Ag₂Te₃Mo₃O₁₆ [C2], neutral O-site vacancy (V_O) (site 3 of 8), 24-site supercell by DFT (r2SCAN) (remark: doubtful: differences from other cells or methods may come from unequal k-meshes, smearings or other settings) → maximum site-projected spin moment 0.517 μ_B
Cu₂Co₃ [R3̄m], (101̄1)-oriented surface, 4.3-Å-thick slab by optB88-vdW → N(E) within ~0.2 eV of EF 1.068 states/eV per atom, spin polarization P close to the Fermi level -72.05 %, maximum site-projected spin moment 1.826 μ_B
Ni3C [R-3c] by r²SCAN+rVV10 → N(E) within ~0.4 eV of EF 0.576 states/eV per atom
hexagonal LaH₃O₃ [P6₃/m], (0001)-oriented surface, 3.8-Å-thick slab by MS1 → calculated E_gap 4.9 eV
ZrHfS₃Se [C2/m], 2D sheet, 1L by r²SCAN+D3(BJ) → formation energy -1.7 eV/atom
Mg₂BaS₃ [Immm] by optB86b-vdW → calculated E_gap 2.0 eV
CuKS [P6₃/mmc], neutral Cu self-interstitial (Cuᵢ), 24-site supercell by HISS (remark: doubtful) → calculated largest eigenvalue gap in the neighborhood of the Fermi level 1.097 eV
NiBa₂F₆, (0001)-oriented film, ~9 Å thick, indexed on the ordered crystal's axes, outermost Ba replaced by Sr by DFT (r2SCAN) → ionization energy 5.1 eV
RbGdTe4 [P4/nbm], Zr substituting for Gd, 1 in 4 by DFT (r2SCAN) → substitution energy E_sub 1.7 eV
cesium octahydrotriborate [Cmcm], neutral Cs-site vacancy (V_Cs), 72-site supercell by hybrid DFT (HSE06) → calculated largest eigenvalue gap in the neighborhood of the Fermi level 5.132 eV, calculated highest occupied to lowest unoccupied eigenvalue gap 1.332 eV, net magnetic moment of the simulation cell (spin only) 1 μ_B, maximum site-projected spin moment 0.079 μ_B
Ta₇HfC₈ [P2/m] by r²SCAN+SOC → N(E) within ~0.4 eV of EF 0.289 states/eV per atom
Al₃Rh₂Ru [P4/mmm] by DFT (r2SCAN) → N(E) within ~0.4 eV of EF 0.276 states/eV per atom
Sr₂AsI [R3̄m], (112̄0)-oriented surface, 13.7-Å-thick slab by hybrid DFT (HSE06) → EA 2.1 eV
Zr₃YN₄ [Pm3̄m], neutral Y-site vacancy (V_Y), 32-site supercell by DFT (PBEsol) → N(E) within ~0.4 eV of EF 0.246 states/eV per atom
LiAlSe2 [Pna21], (010) surface, 12.4 Å film by revTPSS (remark: doubtful: it includes the strain energy of another functional's geometry) → E_surf 0.5 J m-2
BaBF₅ [Pmn2₁], (1 0 0)-oriented surface, 9.9-Å-thick slab by DFT (r2SCAN) → calculated E_gap 7.6 eV
SrRuPF [P4/nmm], (100) surface, 8.0 Å film by HISS (remark: doubtful: it includes the strain energy of another functional's geometry) → E_surf 1.3 J m-2
Ta3Nb4CN6 [I4mm] by vdW-DF3-opt2 → formation energy -1.1 eV/atom
Au₃RhHf₂ [P4mm] by hybrid DFT (HSE06) (remark: doubtful: it includes the strain energy of another functional's geometry) → formation energy -0.7 eV/atom
MnCaBa₂O₆ [Fm3̄m], Ru dopant on a Mn site (Ru_Mn), 1-in-4 replacement by optB88-vdW → N(E) within ~0.4 eV of EF 0.546 states/eV per atom, spin polarization P close to the Fermi level 53.26 %, net magnetic moment of the simulation cell (spin only) 4.981 μ_B, maximum site-projected spin moment 1.399 μ_B
Sb₂SeTe₂ [C2/m], 2D sheet, N = 2 layers by r²SCAN+D3(BJ) → EA 4.4 eV
Al₃Ru₅Ta₂ [P1̄] by hybrid DFT (HSE06) → N(E) within ~0.4 eV of EF 0.300 states/eV per atom
NiLaGe₂ [Cmcm], (0 0 1)-oriented surface, 8.4-Å-thick slab by r²SCAN+rVV10 → N(E) within ~0.2 eV of EF 0.511 states/eV per atom
Sr₃GeN₃ [R3̄] by AK13 (remark: doubtful) → calculated largest eigenvalue gap in the neighborhood of the Fermi level 2.223 eV
Al₃Ni₂Rh [P4/mmm], (1 1 0)-oriented surface, 12.3-Å-thick slab by hybrid DFT (HSE06) (remark: doubtful: it includes the strain energy of another functional's geometry) → E_surf 1.9 J m-2
Ni₄Ti [I4/m] by MEAM (force field) → elastic tensor component C44 84.35 GPa, Poisson's ratio (Voigt–Reuss–Hill average) 0.273, longitudinal acoustic velocity (polycrystalline average) 5.849 km s⁻¹, polycrystalline transverse sound velocity 3.269 km s⁻¹, Debye temperature ΘD from the average sound velocity 475.8 K
AgScTe₂ [P3̄m1] by hybrid DFT (HSE06) → calculated E_gap 0.9 eV
AuCu₃Pd [Cm] by PET-OMAD-S (machine-learned potential) → polycrystalline transverse sound velocity 1.833 km s⁻¹, Debye temperature ΘD from the average sound velocity 260.7 K
ZrK₂Cl₄Br₂ [I4/m] by DFT (r2SCAN) (remark: doubtful) → mh* (harmonic average over directions) 2.181 m0
Ba4As2ClI [P2/m], neutral As interstitial, 32-atom cell by DFT (r2SCAN) → greatest distance moved by any host atom 0.681 angstrom
Sn₃ZrS₇Se [P1], Br dopant on a S site (Br_S) (site 3 of 7), 1-in-14 replacement by r²SCAN+D3(BJ)-ATM → calculated largest eigenvalue gap in the neighborhood of the Fermi level 0.349 eV, calculated highest occupied to lowest unoccupied eigenvalue gap 0.000 eV
Zn₅S₂Se₃ [Cm], As dopant on a Se site (As_Se) (site 2 of 3), 1-in-9 replacement by DFT (PBEsol) → calculated largest eigenvalue gap in the neighborhood of the Fermi level 1.048 eV, calculated highest occupied to lowest unoccupied eigenvalue gap 0.000 eV; vs experiment: ZnS0.4Se0.6 (alloy, F-43m): band gap 2.83 eV (film, optical transmittance)